Computed values

crystal & space group & system & experiment & functional & remark & result \\
\hline
RhCa$_{3}$Sr & R-3m & substitutional Zr on the Ca site (Zr$_{\mathrm{Ca}}$), 1/21 substitution & - & HSE & - & density of states N(E) averaged over approximately E$_{F}$ ± 0.4 eV 0.621 states/eV per atom \\
ZnPt$_{2}$RhO$_{6}$ & Cmmm & substitutional Pd on the Pt site (Pd$_{\mathrm{Pt}}$), 1/6 substitution & - & vdW-DF-cx & doubtful: the k-mesh, or the interpolation on it, may be too coarse & net μ$_{spin}$ per cell 0.885 μB; largest single-site spin moment (m$_{max}$) 0.263 μB \\
NiCoZr$_{4}$(100) slab & I422 & 9.5 Å thick layer & - & GGA-PBEsol & - & E$_{surf}$ 2.1 J m-2 \\
Cu$_{2}$Rh$_{4}$Sc$_{2}$B & I4/mmm & neutral Sc antisite on the Cu site (Sc$_{\mathrm{Cu}}$), 36-atom supercell, elemental reference states & - & GGA-PBEsol & - & defect formation energy -0.1 eV \\
Ba3In2P4 & C2/c & Si substituting for P (site 1 of 2), 1 in 16 & - & r²SCAN & - & calculated widest gap in the density of states around E$_{F}$ 0.859 eV; calculated energy of the lowest unoccupied state relative to the highest occupied state 0.389 eV \\
AgCsCl$_{3}$ & I4/mmm & neutral Ag vacancy (V$_{\mathrm{Ag}}$) (4-fold site), cell size N$_{atoms}$ = 40 & - & AM05 & - & density of states N(E) averaged over approximately E$_{F}$ ± 0.4 eV 0.280 states/eV per atom \\
wolframite-type MgWO4 & P2/c & Er substituting for W, 1 in 4 & undoped MgWO4 (wolframite, monoclinic, P2/c): band gap = 4.06 eV & DD-RSH-CAM & doubtful & calculated widest gap in the density of states around E$_{F}$ 1.649 eV \\
CuCoF$_{6}$ & R-3 & substitutional Rh on the Co site (Rh$_{\mathrm{Co}}$), 1/4 substitution & - & r2SCAN+rVV10 & doubtful: it includes the strain energy of another functional's geometry & ΔE$_{sub}$ 1.0 eV \\
Mo$_{2}$Ta$_{2}$Se$_{7}$Te & Pm & neutral Mo antisite on the Ta site (Mo$_{\mathrm{Ta}}$) (next to 4 Se and 2 Te), cell size N$_{atoms}$ = 24 & - & HSE06+D3(BJ) & - & density of states N(E) averaged over approximately E$_{F}$ ± 0.4 eV 0.362 states/eV per atom \\
Ga$_{3}$In$_{4}$N$_{7}$ & I-4m2 & substitutional C on the N site (C$_{\mathrm{N}}$) (site 1 of 4), 7.14% C substitution & - & OFR2 & doubtful & net μ$_{spin}$ per cell 0.248 μB; largest single-site spin moment (m$_{max}$) 0.088 μB \\
Zn$_{5}$CdSeTe$_{5}$ & P3m1 & neutral interstitial O (O$_{\mathrm{i}}$), 48-atom supercell, elemental reference states & - & BLYP & doubtful: it includes the strain energy of another functional's geometry & defect formation energy -0.2 eV \\
dicalcium manganate (Ca$_{2}$MnO$_{4}$) & - & slab model of the (010) surface, with a thickness of about 14 Å, orientation given in the ordered crystal's own axes & - & GGA-PBEsol & - & a 3.090 Å; unit cell dimension b 5.641 Å; nearest-neighbor distance averaged over all atoms 2.001 Å; separation of the outermost nuclei along the surface normal 12.61 Å \\
Ta$_{2}$Ba$_{2}$O$_{7}$ & Cmcm & - & - & r²SCAN & - & a 4.042 Å; unit cell dimension b 27.37 Å; unit cell dimension c 5.882 Å \\
CuMoTiHf & P4mm & neutral Hf vacancy (V$_{\mathrm{Hf}}$), cell size N$_{atoms}$ = 32 & - & r²SCAN & doubtful: a label or description may not fit the structure that was computed & mean radial displacement of the defect's first coordination shell (positive outward) -0.015 Å \\
BiIn$_{3}$Mg$_{12}$ & P4/mmm & - & - & HSE & doubtful & density of states N(E) averaged over approximately E$_{F}$ ± 0.4 eV 0.331 states/eV per atom \\
ZrTeHI & R3m & two-dimensional crystal, thickness 1 layer & - & r2SCAN+D3(BJ) & - & separation of the outermost nuclei along the surface normal 4.029 Å; a 3.768 Å \\
AuAg$_{3}$Cs$_{6}$I$_{2}$ & C2 & - & - & SevenNet-l3i5 (machine-learned potential) & - & frequency of the highest optical mode at Γ in the computed cell 64.16 1/cm; enthalpy of mixing ΔH$_{mix}$ from the C2/c end members Cs$_{3}$Au$_{2}$I and Cs$_{3}$Ag$_{2}$I -0.084 meV/atom \\
LaCo2 & P6/mmm & (11-20) surface, 5.8 Å film & - & GGA-PBEsol & - & density of states N(E) averaged over approximately E$_{F}$ ± 0.2 eV 1.454 states/eV per atom; spin polarization near the Fermi level -52.90 %; largest single-site spin moment (m$_{max}$) 1.296 μB \\
Al$_{3}$PtTiTa & P6$_{3}$mc & - & - & revTPSS & - & average volume per atom 15 Å3/atom \\
half-Heusler BiPdHo & - & - & - & MVS & - & density of states N(E) averaged over approximately E$_{F}$ ± 0.4 eV 1.583 states/eV per atom; spin polarization near the Fermi level -79.36 %; largest single-site spin moment (m$_{max}$) 3.653 μB \\
Al$_{3}$CrHf$_{3}$Ge$_{2}$ & P31m & neutral Hf self-interstitial (Hf$_{\mathrm{i}}$), 27-atom supercell, elemental reference states & - & MACE-MPA-0 (machine-learned potential) & - & defect formation energy 3.5 eV \\
FeNi4 & I4/m & - & - & r²SCAN & - & bulk modulus B 210 GPa \\
Br2ICl & C2/m & - & - & vdW-DF & - & average volume per atom 38 Å3/atom \\
MgCs$_{2}$I$_{4}$(100) slab & I4/mmm & 11.6 Å thick layer & - & r²SCAN & - & electron affinity χ 2.2 eV \\
Cs4Cu2SbBi & Amm2 & Zn substituting for Cu, 25% Zn & - & LDA & doubtful: the moment doesn't fit the electron count, so bands are partly filled on this k-mesh & net μ$_{spin}$ per cell 0.544 μB; largest single-site spin moment (m$_{max}$) 0.164 μB \\
VBiMnO$_{5}$ & P1 & substitutional Ti on the vanadium site (Ti$_{\mathrm{V}}$), 1/4 substitution & - & PBEsol+DMFT & - & maximum dynamically screened moment of a d shell in the paramagnetic state 4.821 μB; largest instantaneous d-electron local moment 4.839 μB \\
Zr$_{3}$Te(110) slab & P4/mmm & 7.8 Å thick layer & - & r²SCAN & - & density of states N(E) averaged over approximately E$_{F}$ ± 0.2 eV 1.112 states/eV per atom \\
Nb2MoVS8 & P-6m2 & - & - & r2SCAN+D3(BJ)-ATM & - & density of states N(E) averaged over approximately E$_{F}$ ± 0.4 eV 0.278 states/eV per atom; spin polarization near the Fermi level -36.10 %; largest single-site spin moment (m$_{max}$) 1.014 μB \\
Mg5AgSn4 & P4/mmm & (110) surface, 7.0 Å film & - & r²SCAN & doubtful & density of states N(E) averaged over approximately E$_{F}$ ± 0.2 eV 0.451 states/eV per atom \\
scrutinyite-type tin dioxide & - & substitutional Be on the Sn site (Be$_{\mathrm{Sn}}$), 1/8 substitution & SnO2 (Pbcn): band gap = 3.74 eV (film, optical transmission) & optPBE-vdW & - & calculated widest gap in the density of states around E$_{F}$ 0.978 eV; calculated energy of the lowest unoccupied state relative to the highest occupied state 0.262 eV \\
U$_{4}$O$_{8}$Br$_{3}$Cl & - & two-dimensional crystal & - & r²SCAN & doubtful & ionisation energy 6.8 eV \\
tin disulfide (SnS$_{2}$) & R-3m & substitutional B on the Sn site (B$_{\mathrm{Sn}}$) (site 1 of 2), 1/12 substitution & - & r2SCAN+rVV10 & - & average nearest-neighbor distance at the 6-coordinate dopant site 2.330 Å; volume change per atom -0.828 % \\